DFT results

vdW-DF-cx run on Tl3AsSe3 in R3m, #160 finished: isotropic shear modulus = 8.11 GPa, isotropic Young's modulus = 22.0 GPa, isotropic Poisson's ratio = 0.355, elastic constant C11 = 34.7 GPa, elastic constant C12 = 18.0 GPa, elastic constant C13 = 21.6 GPa; vs measured: C11 33.9 GPa (acoustic velocity)
LAK run on monoclinic CrCl3 finished: spin moment of Cr = 2.74 μB; vs measured: CrCl3 (R-3): ordered moment 2.86 μB (single crystal, for Cr, 5.5 K, single-crystal neutron diffraction)
rev-vdW-DF2 run on PbHfO3 in Pbam finished: formation energy = -2.7 eV/atom
r²SCAN run on ErVO4 in I41/amd, #141 finished: elastic constant C33 = 328 GPa, elastic constant C44 = 50.4 GPa, elastic constant C66 = 21.2 GPa; vs measured: C33 313 GPa (Brillouin scattering), C44 50.1 GPa (Brillouin scattering), C66 17.7 GPa (Brillouin scattering)
LDA run on IrGe in Pnma, #62 finished: lattice constant a = 5.515 Å, lattice constant b = 3.543 Å, lattice constant c = 6.202 Å; vs measured: a = 5.6, b = 3.494, c = 6.287 Å (295 K, powder X-ray diffraction, on the paper's own axes)
r²SCANh run on spinel CdCr2S4 in Fd-3m, #227 finished: lattice constant a = 10.278 Å; vs measured: a = 10.247 Å (cubic spinel, 300 K, X-ray diffraction)
rVV10 run on inyoite (CaB3O3(OH)5·4H2O) finished: bulk modulus = 37 GPa
HSE06+D3 run on Cs2AgBiBr6 double perovskite finished: highest phonon at Γ with LO-TO splitting = 187 cm⁻¹
BLYP run on Li2In2GeSe6 in Cc finished: calculated least direct gap = 1.09 eV; vs measured: band gap 2.3 eV (powder)
GGA-PBE run on rock-salt SrSe in Fm-3m, #225 finished: lattice constant a = 6.296 Å; vs measured: a = 6.243 Å (NaCl type, 298 K)
BEEF-vdW run on Bi2MnTe4 in R-3m finished: volume = 34 Å³/atom; vs measured: volume 31.69 Å³/atom (diffraction)
HSEsol run on AlB2-type MgB2 finished: Debye temperature = 1074 K; vs measured: Debye temperature 750 K (calorimetric, from zero-field background analysis, specific heat)